Simulation summary

YP5 (P21/m) by r2SCAN meta-GGA → magnetic moment per atom 0.0 μB/atom
Cs3Sb2I9 (P63/mmc) by r2SCAN meta-GGA → magnetic moment per atom 0.0 μB/atom
monoclinic ordered In₀.₅Ga₀.₅AlO₃ (C2/c, monoclinic) by r2SCAN meta-GGA → magnetic moment per atom 0.0 μB/atom
hexagonal Fe₆Ge₆Nb (P6/mmm, hexagonal) by r2SCAN meta-GGA → magnetic moment per atom 0.0 μB/atom
cubic N₄Sc₃Ti (Pm3̄m, cubic) by r2SCAN meta-GGA → magnetic moment per atom 0.0 μB/atom
cubic ordered Mg₀.₂₅Zn₀.₇₅S (P4̄3m, cubic) by r²SCAN+rVV10 → magnetic moment per atom 0.0 μB/atom
tetragonal ordered ZnGe₀.₅Si₀.₅As₂ (I4̄, tetragonal) by r2SCAN meta-GGA → magnetic moment per atom 0.0 μB/atom
triclinic Fe₂N (P1̄, triclinic) by r2SCAN meta-GGA → magnetic moment per atom 1.0 μB/atom; vs experiment: Fe2N (ζ, Pbcn): saturation moment per atom = 0.033 μB (0 K)
triclinic AlSbO₄·H₂O (P1̄, triclinic) by r2SCAN meta-GGA → magnetic moment per atom 0.0 μB/atom
monoclinic C₄RhSc₃ (C2/m, monoclinic) by r2SCAN meta-GGA → magnetic moment per atom 0.0 μB/atom
orthorhombic Co₂FeO₄ (Imma, orthorhombic) by r2SCAN meta-GGA → magnetic moment per atom 0.3 μB/atom; vs experiment: Co2FeO4 (spinel, Fd-3m): saturation moment per atom = 0.14 μB (0 K)
monoclinic O₅TaW (C2/c, monoclinic) by r²SCAN+U → magnetic moment per atom 0.0 μB/atom
cubic CMg₂ (Fm3̄m, cubic) by r2SCAN meta-GGA → magnetic moment per atom 0.0 μB/atom
cubic SnTaTi₂ (Fm3̄m, cubic) by r2SCAN meta-GGA → magnetic moment per atom 0.0 μB/atom
monoclinic AsFeO₄ by r2SCAN meta-GGA → magnetic moment per atom 0.0 μB/atom
monoclinic CN₃Ti₄ (C2/m, monoclinic) by r2SCAN meta-GGA → magnetic moment per atom 0.0 μB/atom
rhombohedral Co₄GaSn₃ (R3, rhombohedral) by r2SCAN meta-GGA → magnetic moment per atom 0.4 μB/atom
InO(OH) (Pmn21) by r2SCAN meta-GGA → magnetic moment per atom 0.0 μB/atom
orthorhombic Cu₂GeSeTe₂ (Imm2, orthorhombic) by r2SCAN meta-GGA → magnetic moment per atom 0.0 μB/atom
La6MoO12 (R-3) by r2SCAN meta-GGA → magnetic moment per atom 0.0 μB/atom
hexagonal AsFeTi (P6̄2m, hexagonal) by r2SCAN meta-GGA → magnetic moment per atom 0.0 μB/atom
RbSc5S8 (C2/m) by r2SCAN meta-GGA → magnetic moment per atom 0.0 μB/atom
orthorhombic CoIr₅ (Cmmm, orthorhombic) by r2SCAN meta-GGA → magnetic moment per atom 0.0 μB/atom
calcite-type BInO₃ by r²SCAN+rVV10 → magnetic moment per atom 0.0 μB/atom
hexagonal CoGeMn (P6₃mc, hexagonal) by r2SCAN meta-GGA (remark: the magnetic order is undecided) → magnetic moment per atom 0.0 μB/atom; vs experiment: CoGeMn (Pnma): net moment = 1.29 μB/atom
monoclinic C₂SnTh₂ (C2/c, monoclinic) by r2SCAN meta-GGA → magnetic moment per atom 0.0 μB/atom
Li₂O₄W-IV by r2SCAN meta-GGA → magnetic moment per atom 0.0 μB/atom
cubic ordered AlSb₀.₁₂₅As₀.₈₇₅ (F4̄3m, cubic) by r2SCAN meta-GGA → magnetic moment per atom 0.0 μB/atom
orthorhombic BaGe₂ by r²SCANh → magnetic moment per atom 0.0 μB/atom
tetragonal Fe₃Ga₂Mn₃ (P4̄m2, tetragonal) by r2SCAN meta-GGA → magnetic moment per atom 0.9 μB/atom
half-Heusler MgNiSb (F4̄3m, cubic) by r2SCAN meta-GGA → magnetic moment per atom 0.0 μB/atom
cubic CaH₆NaNi (F4̄3m, cubic) by r2SCAN meta-GGA → magnetic moment per atom 0.0 μB/atom